Simulation summary

Nb₂NiS₅ (space group Cmcm, no. 63) | GGA-PBE | density of states within about 0.4 eV of the Fermi level: 0.282 states/eV per atom
NaNbS2 (space group P63/mmc), -2.25% biaxial strain in the (0001) plane | revPBE | energy relative to the unstrained cell: 11.22 meV/atom | mean in-plane stress, positive in tension: -4.455 GPa
ordered Sn₀.₁Ge₀.₆Si₀.₃ (space group Cm, no. 8), -1.2% uniaxial deformation along [100] | GGA-PBEsol | longest distance from Ge to its first shell of neighbours: 2.606 Å | mean transverse strain: 0.219 %
CoFe₃Ni₄Pt₄ (space group Pmm2, no. 25), +2% uniaxial deformation along [100] | GGA-PBEsol | density of states within about 0.4 eV of the Fermi level: 0.912 states/eV per atom | spin polarisation near the Fermi level: -52.57 % | largest spin moment on one atom: 3.065 μB
LiMgN (space group Pnma, no. 62), under biaxial strain of -1.5% in the (100) plane | GGA-PBEsol | lattice constant a: 7.209 Å | lattice constant b: 3.428 Å | lattice constant c: 4.915 Å | density: 2.475 g/cm³ | mean distance to the nearest neighbour: 2.081 Å | shortest distance from Mg to its first shell of neighbours: 2.089 Å; vs expt.: LiMgN (Pnma): a = 7.159, b = 3.507, c = 5.014 Å (powder, on the paper's own axes); unstrained LiMgN (antifluorite type): density = 2.41 g/cm³
ordered InP₀.₅As₀.₅ (space group R3m, no. 160), under biaxial strain of +1.5% in the (0001) plane | GGA-PBEsol | energy relative to the unstrained cell: 4.537 meV/atom | mean in-plane stress, positive in tension: 1.786 GPa
ordered Ga₀.₁₂₅Al₀.₈₇₅P (space group Pm, no. 6), +2% [010] uniaxial strain, lateral dimensions fixed | optB88-vdW | mean electron mass: 0.32 m_e
Co2Si-type GeNi₂ | GGA-PBE | density of states within about 0.4 eV of the Fermi level: 0.491 states/eV per atom
Na₂O₂Zn (space group P2₁/c, no. 14) | MACE-MPA-0 (machine-learned potential) | energy of formation: -1.49 eV/atom; vs expt.: Na2O2Zn (phase not stated): formation enthalpy = -188 kcal/mol (298 K)
AsBa₂BiCd₂F₂ (space group P4mm, no. 99), +1% (001) biaxial strain, out-of-plane dimension fixed | GGA-PBE | mean distance to the nearest neighbour: 2.800 Å | shortest distance from Bi to its first shell of neighbours: 3.016 Å | longest distance from Bi to its first shell of neighbours: 3.016 Å
InLi₂ (space group Cmcm, no. 63) | GGA-PBE | volume: 18.8 Å³/atom
NaNi₂O₃ (space group C2/m, no. 12) | PBE+U | largest spin moment on one atom: 1.720 μB
GeSTe₃ (space group Cm, no. 8) | rev-vdW-DF2 | energy of formation: -0.01 eV/atom
F₁₃Mn₄Rb (space group I4̄, no. 82) | PBE+U | energy of formation: -2.71 eV/atom
CSi (space group Pmm2, no. 25) | rev-vdW-DF2 | density of states within about 0.2 eV of the Fermi level: 0.169 states/eV per atom
ordered Sn₀.₆₂₅Ge₀.₃₇₅O (space group Cm, no. 8) | LDA (remark: doubtful: the cell's symmetry or starting geometry may have kept it from a lower structure) | mean electron mass: 0.38 m_e